compound  symmetry  lab value  functional  volume [Å³ per atom]
Ti2Mn3Si  P6_3/mmc  -  PET-OMat-S (machine-learned potential)  13
GaAlBAs3  Imm2  -  PET-OMAD-S (machine-learned potential)  19
Ti2Pd2Ag  P4/mbm  -  GGA-PBEsol  16
Cu2Zn3  Fdd2  -  PET-OMAD-S (machine-learned potential)  13
Ga6PAs5  C2  -  PBE0-1/3  22
Al2GaP3  C2/m  -  PET-OMAD-S (machine-learned potential)  16
LaPt2Si2  Fmmm  -  SevenNet-l3i5 (machine-learned potential)  19
CdSnAsSb  Cc  -  r²SCAN  32
Nb4Mo5  I4/mmm  -  r²SCAN  17
CrGaSe3  Cmc2_1  CrGaSe3 (Pnma): volume = 23.41 Å³/atom (diffraction)  r2SCAN+rVV10  22
OsOF3  Cmcm  -  rVV10  12
Al11InSb12  Cm  -  HSE  23
VFePt2  Pmmn  -  SevenNet-0 (machine-learned potential)  14
Zr6Bi2SbO6  Fmmm  -  r²SCAN  16
LaHfRh2  P4/mmm  -  r²SCAN  20
MgCd3ZnS3Se2  Cm  -  PET-OMAD-S (machine-learned potential)  24